Computed values

Q: What does GGA-PBE give for Sr2SiS4 (I-42d)?
A: The V/N is 29.8 Å3/atom.

Task: estimate the GGA-PBE result for Nb3Sb2Te5 (I-43m).
Answer: V/N 24.3 Å3/atom

Q: What does HSEsol give for CdGaSiN3 (Cc)?
A: The V/N is 11.4 Å3/atom.

Q: What does r²SCAN give for Al(SO4)F (I212121)?
A: The V/N is 11.2 Å3/atom.

Q: What does r2SCAN+U give for Li2VF4 (Cmmm)?
A: The V/N is 10.6 Å3/atom.

Measurements on FeNi3 (Pm-3m) find a volume of 11.14 Å³/atom (diffraction).
Q: What does GGA-PBE give for FeNi3 (P63/mmc)?
A: The V/N is 11.1 Å3/atom.

Q: What does GGA-PBE give for Zr2Al3C4 (P63/mmc)?
A: The V/N is 12.1 Å3/atom.

Q: What does r²SCAN give for Ag2LaAlS4 (I-42m)?
A: The V/N is 21.6 Å3/atom.

Q: What does r2SCAN+rVV10 give for HgThTe (P4/nmm)?
A: The V/N is 28.4 Å3/atom.

Q: What does r2SCAN+rVV10 give for TlAgS (P21/m)?
A: The V/N is 24.4 Å3/atom.

In experiments on TbCuS2 (P21/c), the volume is 18.56 Å³/atom (diffraction).
Q: What does r²SCAN give for TbCuS2 (P21/c)?
A: The V/N is 18.6 Å3/atom.

Task: estimate the GGA-PBE result for VIr8 (I4/mmm).
Answer: V/N 14.3 Å3/atom

In the lab, LaAlO3 (R-3c) shows a volume of 11.05 Å³/atom (diffraction).
Task: estimate the r²SCAN result for rhombohedral perovskite lanthanum aluminate.
Answer: V/N 10.9 Å3/atom

Q: What does r²SCAN give for KAgPdF6 (F-43m)?
A: The V/N is 14.2 Å3/atom.

Task: estimate the r2SCAN+rVV10 result for Li2Nd (I4/mmm).
Answer: V/N 25.6 Å3/atom

Task: estimate the r2SCAN+U result for K2CoFeO4 (Pc).
Answer: V/N 15.7 Å3/atom

Q: What does r²SCAN give for Cr2V3Se6 (P-31m)?
A: The V/N is 18.9 Å3/atom.

Task: estimate the r²SCAN result for BaLaFe8 (P4/mmm).
Answer: V/N 17.8 Å3/atom

Task: estimate the GGA-PBE result for LaMgZn2 (Fm-3m).
Answer: V/N 22.4 Å3/atom

Task: estimate the r²SCAN result for CsRbPd (Pnma).
Answer: V/N 41.7 Å3/atom

Measurements on CaC2 (P-1) find a volume of 16.32 Å³/atom (diffraction).
Q: What does r²SCAN give for calcium carbide (CaC2) (P3121)?
A: The V/N is 16.4 Å3/atom.

Task: estimate the r²SCAN result for CuSiNS (Pca21).
Answer: V/N 14.1 Å3/atom

As measured, KNaZnO2 (P21/c) has a volume of 15.13 Å³/atom (diffraction).
Task: estimate the r²SCAN result for KNaZnO2 (C2/c).
Answer: V/N 14.9 Å3/atom

Task: estimate the r²SCAN result for LiCuSi (Cmcm).
Answer: V/N 13.2 Å3/atom

Q: What does r²SCAN give for barium oxide (BaO) (R3m)?
A: The V/N is 20.6 Å3/atom.

Q: What does GGA-PBE give for Gd3CHSe2 (P63/mmc)?
A: The V/N is 19.5 Å3/atom.

Measurements on Fe3O4 (Fd-3m) find a volume of 10.53 Å³/atom (10 K, diffraction).
Q: What does r2SCAN+U give for iron(II,III) oxide (Fe3O4) (C2/c)?
A: The V/N is 10.7 Å3/atom.

Task: estimate the r2SCAN+U result for LiFe(SO4)F2 (P-1).
Answer: V/N 12.7 Å3/atom

Q: What does r²SCAN give for Cs4Cu4Se5 (C2/m) (treated as non-magnetic)?
A: The V/N is 30.3 Å3/atom.

Q: What does r²SCAN give for Cr3Re2C3 (P-6m2)?
A: The V/N is 10.1 Å3/atom.

Task: estimate the r2SCAN+rVV10 result for CrF3 (R-3c).
Answer: V/N 11.3 Å3/atom

Q: What does r2SCAN+rVV10 give for Dy3AgC (Pm-3m)?
A: The V/N is 22.9 Å3/atom.